Task: estimate the r2SCAN result for FeMn3S4 [#164].
Answer: enthalpy of formation -0.92 eV per atom

Task: estimate the r2SCAN+rVV10 result for PtMnCdCuO6 [#47].
Answer: enthalpy of formation -1.28 eV per atom

Q: What does r2SCAN give for Be5Si2N6 [#15]?
A: The enthalpy of formation is -1.29 eV per atom.

Task: estimate the r2SCAN result for SnBa3O [#194].
Answer: enthalpy of formation -1.61 eV per atom

Q: What does HSE06 give for V2O5 [P4/n]?
A: The enthalpy of formation is -2.36 eV per atom.
Experimentally, V2O5 (Pmmn) has a formation enthalpy of -1551 kJ/mol, or -2.296 eV/atom (powder, 298 K, standard enthalpy quoted from the CRC Handbook).

Task: estimate the r2SCAN result for NiP [#61].
Answer: enthalpy of formation -0.47 eV per atom

Task: estimate the r2SCAN result for Al10Fe21Ta9 [#83].
Answer: enthalpy of formation -0.24 eV per atom

Q: What does HSEsol give for AuSi2P3 [#156]?
A: The enthalpy of formation is -0.08 eV per atom.

Task: estimate the r2SCAN result for KNaLiP7 [P-1].
Answer: enthalpy of formation -0.44 eV per atom

Q: What does r2SCAN give for Ga3NiLi2 [#164]?
A: The enthalpy of formation is -0.29 eV per atom.

Q: What does r2SCAN give for Sc3B3N [#164]?
A: The enthalpy of formation is -1.19 eV per atom.

Task: estimate the PBEsol result for Sn5Ba13Te12 [#164].
Answer: enthalpy of formation -1.48 eV per atom

Q: What does r2SCAN give for Mo2NbKSi6N12 [#193]?
A: The enthalpy of formation is -1.16 eV per atom.

Task: estimate the r2SCAN result for CoFeLi2As2 [#115].
Answer: enthalpy of formation -0.47 eV per atom

Q: What does r2SCAN give for V2Ta2SrO11 [#9]?
A: The enthalpy of formation is -2.97 eV per atom.

Q: What does r2SCAN+rVV10 give for Lu2SbTe [#166]?
A: The enthalpy of formation is -1.30 eV per atom.

Task: estimate the r2SCAN+rVV10 result for Cu4WO5 [I-4].
Answer: enthalpy of formation -1.13 eV per atom

Q: What does HSE06 give for Be2GeSiAs4 [I-4]?
A: The enthalpy of formation is -0.27 eV per atom.

Q: What does r2SCAN give for Cu2SiSe2S [#36]?
A: The enthalpy of formation is -0.40 eV per atom.

Task: estimate the r2SCAN+U+rVV10 result for 2H-NiBaO3 [#194].
Answer: enthalpy of formation -1.89 eV per atom

Q: What does revTPSS give for Sc4ZrAu5 [C2/m]?
A: The enthalpy of formation is -0.70 eV per atom.

Q: What does r2SCAN give for ordered Sr2BeGe0.5Si1.5O7 [#8]?
A: The enthalpy of formation is -3.06 eV per atom.

Task: estimate the r2SCAN+rVV10 result for InGe2O6 [#162].
Answer: enthalpy of formation -1.69 eV per atom

Task: estimate the r2SCAN+rVV10 result for Nb3TeBr4Cl3 [#156].
Answer: enthalpy of formation -1.28 eV per atom

Q: What does r2SCAN give for AlZrLiC2 [#10]?
A: The enthalpy of formation is -0.39 eV per atom.

Q: What does r2SCAN give for TiFeRuSi [P4/nmm]?
A: The enthalpy of formation is -0.72 eV per atom.

Q: What does r2SCAN+rVV10 give for IrTe3 [#14]?
A: The enthalpy of formation is -0.27 eV per atom.

Task: estimate the r2SCAN result for MgMnVB2O6 [#34].
Answer: enthalpy of formation -2.51 eV per atom

Task: estimate the PBEsol result for Ni4Ba [#147].
Answer: enthalpy of formation 0.04 eV per atom

Task: estimate the r2SCAN result for ThCN [#12].
Answer: enthalpy of formation -1.14 eV per atom

Q: What does r2SCANh give for HfO2 [P21/c]?
A: The enthalpy of formation is -3.76 eV per atom.
In experiments on HfO2 (monoclinic, P21/c), the formation enthalpy is -1144.7 kJ/mol (298 K).

Q: What does r2SCAN+rVV10 give for HfOS [#160]?
A: The enthalpy of formation is -2.71 eV per atom.